Computed values

| Crystal | Space group | Case | Theory | Remark | Bulk modulus K [GPa] | lab value |
|---|---|---|---|---|---|---|
| tetragonal ZrFePd₂ | I4/mmm, tetragonal | - | SevenNet-l3i5 (machine-learned potential) | - | 177 | - |
| BaAu3Cu2 | P6/mmm | on the lattice of BaPt3Cu2 | hybrid DFT (HSE06) | - | 141 | - |
| ScNbCoZn | P4mm | - | MACE-MPA-0 (machine-learned potential) | - | 118 | - |
| orthorhombic TiTaCo₅Pt | Pmm2, orthorhombic | - | PET-OMat-S (machine-learned potential) | - | 198 | - |
| BiSF | P63mc | - | optB88-vdW | - | 55 | - |
| orthorhombic Mn₄FePd₃ | Pmmm, orthorhombic | - | SevenNet-l3i5 (machine-learned potential) | - | 160 | - |
| rhombohedral Cu₂Cr₃NbS₈ | R3̄m, rhombohedral | - | DFT (PBEsol) | - | 98 | - |
| trigonal Al₆As₅Sb | P3m1, trigonal | - | MACE-MPA-0+D3(BJ) (machine-learned potential) | - | 84 | - |
| hcp Fe | P63/mmc | - | MEAM (force field) | - | 174 | Fe (Im-3m): bulk modulus 165 GPa |
| monoclinic Ti₃B₂O | C2/c, monoclinic | - | SevenNet-0 (machine-learned potential) | - | 213 | - |
| monoclinic ZnSbSe₂I | C2/m, monoclinic | - | SevenNet-0 (machine-learned potential) | doubtful: it relaxed to a cell whose proportions differ from the given one's by over 8% | 12 | - |
| cubic Y₃TiN | Pm3̄m, cubic | - | SevenNet-l3i5 (machine-learned potential) | - | 83 | - |
| trigonal Lu₃C₂ | P3̄m1, trigonal | - | PET-MAD-S 1.6 (machine-learned potential) | - | 71 | - |
| orthorhombic Co₃AlCu₃ | Imm2, orthorhombic | - | PET-OMat-S (machine-learned potential) | - | 154 | - |
| ZrTiNi2Si2 | P-4m2 | on the lattice of ZrTiPt2Si2 | DFT (PBEsol) | - | 74 | - |
| In7GaN5As3 | P3m1 | - | PET-OMat-S+D3(BJ) (machine-learned potential) | - | 85 | - |
| triclinic AlTeF | P1̄, triclinic | - | PET-MAD-S 1.6+D3(BJ) (machine-learned potential) | - | 22 | - |
| rhombohedral Ti₂Al₅ | R3̄m, rhombohedral | - | MACE-MPA-0 (machine-learned potential) | - | 93 | - |
| rhombohedral TlInF₆ | R3̄, rhombohedral | - | DFT (PBEsol) | - | 17 | - |
| hexagonal Os₂B₃ | P6₃/mmc, hexagonal | - | DFT (r2SCAN) | - | 354 | bulk modulus 396 GPa (equation of state) |
| monoclinic CsH₃Cu₂S₂O₁₀ | C2/m, monoclinic | - | SevenNet-0 (machine-learned potential) | - | 20 | - |
| IrRhZnAl | P-43m | - | PET-OMAD-S (machine-learned potential) | - | 208 | - |
| orthorhombic V₃Mo₁₃ | Amm2, orthorhombic | - | PET-MAD-S 1.6 (machine-learned potential) | - | 181 | - |
| Zr3Pt4As4 | I-42m | - | DFT (r2SCAN) | - | 125 | - |
| KO2Cl | Cmcm | - | DFT (PBEsol) | - | 21 | - |
| trigonal Cr₄Cd₂CAs | P3̄m1, trigonal | - | PET-OMat-S (machine-learned potential) | not the ground state; doubtful: it relaxed to a cell whose proportions differ from the given one's by over 8% | 65 | - |
| monoclinic Ni₄IrCu₂ | C2/m, monoclinic | - | DFT (PBEsol) | - | 231 | - |
| Ca2LaNbO6 | C2/m | - | SevenNet-0 (machine-learned potential) | - | 121 | - |
| tetragonal RbMgAs | P4/nmm, tetragonal | - | PET-OMAD-S (machine-learned potential) | - | 25 | - |
| rhombohedral MoAg | R3̄m, rhombohedral | - | MACE-MPA-0 (machine-learned potential) | - | 149 | - |
| triclinic Ag₄Al₅ | P1̄, triclinic | - | MACE-MPA-0 (machine-learned potential) | - | 79 | - |
| rhombohedral Nb₂CoAl₃ | R3̄m, rhombohedral | - | hybrid DFT (HSE06) | - | 176 | - |